Formula & Symmetry & Functional & Remark & Result & lab value \\
\hline
hexagonal lanthanum oxide & P-3m1, #164 & r²SCAN+rVV10 & - & lattice constant a 3.929 Å; lattice constant c 6.075 Å & a = 3.939, c = 6.128 Å (A-type) \\
rock salt thorium monocarbide & Fm-3m, #225 & B3LYP & - & lattice constant a 5.419 Å & a = 5.346 Å (fcc) \\
orthorhombic perovskite samarium scandate & - & BLYP & - & lattice constant a 5.856 Å; lattice constant b 8.123 Å; lattice constant c 5.596 Å & a = 5.758, b = 7.975, c = 5.531 Å (diffraction, on the paper's own axes) \\
Cd12Ge17B8O58 & P-4, #81 & PBE & - & lattice constant a 15.157 Å; lattice constant c 4.774 Å & a = 14.928, c = 4.697 Å (293 K, diffraction) \\
iron oxychloride & Pmmn, #59 & BLYP & it relaxed far from the starting structure & lattice constant a 3.450 Å; lattice constant b 3.702 Å; lattice constant c 12.314 Å & a = 3.302, b = 3.78, c = 7.917 Å (diffraction, on the paper's own axes) \\
Ti2CS & P63/mmc, #194 & AM05 & - & lattice constant a 3.160 Å; lattice constant c 11.143 Å & a = 3.209, c = 11.21 Å (Ti4C2S2 type, 298 K) \\
pyrite-type zinc disulfide & - & revTPSS & - & lattice constant a 5.943 Å & a = 5.954 Å (pyrite, synthesized under high pressure) \\
Al2SiO4(OH)2 & Pnma & optB86b-vdW & - & lattice constant a 9.011 Å; lattice constant b 8.569 Å; lattice constant c 4.685 Å & - \\
tungsten oxytetrachloride & I4, #79 & rVV10 & - & lattice constant a 8.393 Å; lattice constant c 3.933 Å & a = 8.463, c = 3.989 Å (tetragonal, X-ray powder diffraction) \\
hexagonal diiron phosphide & - & OFR2 & - & lattice constant a 5.762 Å; lattice constant c 3.394 Å & a = 5.864, c = 3.456 Å (Fe2P type) \\
osmium digermanide & C2/m, #12 & vdW-DF3-opt2 & - & lattice constant a 9.052 Å; lattice constant b 3.118 Å; lattice constant c 7.717 Å; cell angle β 119.20 degrees & - \\
tetragonal thallium indium diselenide & I4/mcm, #140 & LDA & - & lattice constant a 7.860 Å; lattice constant c 6.725 Å & a = 8.084, c = 6.844 Å (TlSe type, 298 K, X-ray powder diffraction) \\